Computed values

r²SCAN+rVV10 gives CrMoO(PO₄) (#15) a largest atom-resolved magnetic moment of 2.95 μB, a magnetic polarization J of 0.12 T and an energy of the lowest non-ferromagnetic order relative to the ferromagnetic state of -292 meV per magnetic atom.
r²SCAN+U predicts that LiAlV4O6 (C2) has a largest atom-resolved magnetic moment of 2.15 μB, a magnetic polarization J of 0.00 T and an energy of the lowest non-ferromagnetic order relative to the ferromagnetic state of -313 meV per magnetic atom.
r²SCAN+rVV10 predicts that K2NiI6 (P4/mnc) has a largest atom-resolved magnetic moment of 0.92 μB and a magnetic polarization J of 0.07 T.
r²SCAN predicts that CsMn₃S₄ (#3) has a largest atom-resolved magnetic moment of 3.75 μB, a magnetic polarization J of 0.20 T and a magnitude of the spin polarisation P at the Fermi energy of 100 %.
r²SCAN gives ordered Ba₂TaW₀.₅Mo₀.₅O₆ (#141) a largest atom-resolved magnetic moment of 1.47 μB and a magnetic polarization J of 0.00 T.
r²SCAN+U predicts that TlFeF₄ (#127) has a largest atom-resolved magnetic moment of 4.04 μB, a magnetic polarization J of 0.00 T and an energy of the lowest non-ferromagnetic order relative to the ferromagnetic state of -92 meV per magnetic atom.
r²SCAN+U predicts that Ni₉O₈F₂ (#166) has a largest atom-resolved magnetic moment of 1.69 μB and a magnetic polarization J of 0.00 T.
r²SCAN gives ScCrO₄ (#141) a largest atom-resolved magnetic moment of 0.80 μB, a magnetic polarization J of 0.17 T, a magnitude of the spin polarisation P at the Fermi energy of 100 % and an energy of the lowest non-ferromagnetic order relative to the ferromagnetic state of 17 meV per magnetic atom.
r²SCAN+rVV10 gives K₂RuS₂ (#71) a largest atom-resolved magnetic moment of 1.29 μB, a magnetic polarization J of 0.00 T and an energy of the lowest non-ferromagnetic order relative to the ferromagnetic state of -104.8 meV per magnetic atom.
r²SCAN gives La2AlGe2 (Immm) a largest atom-resolved magnetic moment of 0.11 μB, a magnetic polarization J of 0.06 T, a magnitude of the spin polarisation P at the Fermi energy of 13 % and an energy of the lowest non-ferromagnetic order relative to the ferromagnetic state of 10 meV per magnetic atom.
r²SCAN predicts that Li₂BeIrO₄ (#129) has a largest atom-resolved magnetic moment of 1.13 μB, a magnetic polarization J of 0.00 T and an energy of the lowest non-ferromagnetic order relative to the ferromagnetic state of -47 meV per magnetic atom.
r²SCAN+U gives FeTi₂O₄ (#15) a largest atom-resolved magnetic moment of 3.33 μB and a magnetic polarization J of 0.29 T.
r²SCAN+U predicts that PbFeF₇ (#12) has a largest atom-resolved magnetic moment of 4.02 μB, a magnetic polarization J of 0.00 T and an energy of the lowest non-ferromagnetic order relative to the ferromagnetic state of -27 meV per magnetic atom.
r²SCAN gives Y2MnO4 (Pbam) a largest atom-resolved magnetic moment of 4.11 μB, a magnetic polarization J of 0.00 T and an energy of the lowest non-ferromagnetic order relative to the ferromagnetic state of -6 meV per magnetic atom.
PBE+U gives layered perovskite Sr₂VO₄ a largest atom-resolved magnetic moment of 0.76 μB, a magnetic polarization J of 0.00 T and an energy of the lowest non-ferromagnetic order relative to the ferromagnetic state of -61 meV per magnetic atom.
r²SCAN+rVV10 predicts that RbNiCrCl6 (R3) has a largest atom-resolved magnetic moment of 2.81 μB, a magnetic polarization J of 0.28 T and an energy of the lowest non-ferromagnetic order relative to the ferromagnetic state of 7 meV per magnetic atom.
r²SCAN+U predicts that SrFe2O4 (P6322) has a largest atom-resolved magnetic moment of 3.60 μB, a magnetic polarization J of 0.00 T and an energy of the lowest non-ferromagnetic order relative to the ferromagnetic state of -369.6 meV per magnetic atom.
r²SCAN gives CaCoNi₂B₂ (#191) a largest atom-resolved magnetic moment of 0.67 μB and a magnitude of the spin polarisation P at the Fermi energy of 4 %.
In experiments on Li(Fe0.8Al0.2)5O8 (alloy), the saturation moment per atom is 0.0886 μB (absolute saturation, 0 K). r²SCAN+U predicts that LiFe₄AlO₈ (#12) has a largest atom-resolved magnetic moment of 3.94 μB, a magnetic polarization J of 0.00 T and an energy of the lowest non-ferromagnetic order relative to the ferromagnetic state of -216.5 meV per magnetic atom.
r²SCAN gives FeCoPt₂ (#123) a largest atom-resolved magnetic moment of 3.37 μB, a magnetic polarization J of 1.27 T, a magnitude of the spin polarisation P at the Fermi energy of 34 % and an energy of the lowest non-ferromagnetic order relative to the ferromagnetic state of 22 meV per magnetic atom.
r²SCAN predicts that URuP (#62) has a largest atom-resolved magnetic moment of 1.98 μB, a magnetic polarization J of 0.00 T, a magnitude of the spin polarisation P at the Fermi energy of 0.0 % and an energy of the lowest non-ferromagnetic order relative to the ferromagnetic state of -25 meV per magnetic atom.
Experimentally, BaMn2As2 (I4/mmm) has an ordered moment of 3.9 μB (ThCr2Si2 type, for Mn). HSE06 gives barium manganese arsenide (#139) a largest atom-resolved magnetic moment of 4.24 μB and a magnetic polarization J of 0.00 T.
In the lab, NiFe2O4 (Fd-3m) shows an ordered moment of 4.73 μB (for Fe, octahedral site, neutron diffraction) and a saturation magnetisation of 0.34 T (spinel, 293 K). r²SCAN+U predicts that spinel NFO (#227) has a largest atom-resolved magnetic moment of 4.00 μB and a magnetic polarization J of 0.46 T.
r²SCAN gives KUF₄ (#174) a largest atom-resolved magnetic moment of 2.56 μB, a magnetic polarization J of 0.38 T and an energy of the lowest non-ferromagnetic order relative to the ferromagnetic state of 1 meV per magnetic atom.
r²SCAN predicts that Co3Ni2Pt (P-62m) has a largest atom-resolved magnetic moment of 2.04 μB, a magnetic polarization J of 1.28 T, a magnitude of the spin polarisation P at the Fermi energy of 68 % and an energy of the lowest non-ferromagnetic order relative to the ferromagnetic state of 128 meV per magnetic atom.
HSE06 predicts that LaCe₂I₂Br₅ (#139) has a largest atom-resolved magnetic moment of 1.24 μB and a magnetic polarization J of 0.11 T.
r²SCAN predicts that TiVSn (#164) has a largest atom-resolved magnetic moment of 2.22 μB, a magnetic polarization J of 0.00 T and a magnitude of the spin polarisation P at the Fermi energy of 0.0 %.
Experiment gives UPS (P4/nmm) a saturation moment per atom of 0.3433 μB (single crystal, 20 K, vibrating-sample magnetometry). Experiment gives UPS (ZrSiS type, P4/nmm) an ordered moment of 1.6 μB (for U). r²SCAN gives UPS (#51) (remark: the magnetic order is undecided) a largest atom-resolved magnetic moment of 2.35 μB, a magnetic polarization J of 0.50 T, a magnitude of the spin polarisation P at the Fermi energy of 74 % and an energy of the lowest non-ferromagnetic order relative to the ferromagnetic state of 2 meV per magnetic atom.
PBE predicts that EuRh₂Sn (#63) has a largest atom-resolved magnetic moment of 6.57 μB, a magnetic polarization J of 0.95 T, a magnitude of the spin polarisation P at the Fermi energy of 51 % and an energy of the lowest non-ferromagnetic order relative to the ferromagnetic state of 0.0 meV per magnetic atom.
r²SCAN predicts that MnCrMoO₆ (#12) has a largest atom-resolved magnetic moment of 2.46 μB, a magnetic polarization J of 0.00 T and an energy of the lowest non-ferromagnetic order relative to the ferromagnetic state of -39 meV per magnetic atom.
r²SCAN+U gives LuFe2HfO6 (P1) a largest atom-resolved magnetic moment of 3.98 μB, a magnetic polarization J of 0.00 T and an energy of the lowest non-ferromagnetic order relative to the ferromagnetic state of -4 meV per magnetic atom.
PBE gives Gd2RhAl3 (P63/mmc) a largest atom-resolved magnetic moment of 7.09 μB, a magnetic polarization J of 1.44 T, a magnitude of the spin polarisation P at the Fermi energy of 45 % and an energy of the lowest non-ferromagnetic order relative to the ferromagnetic state of 9 meV per magnetic atom.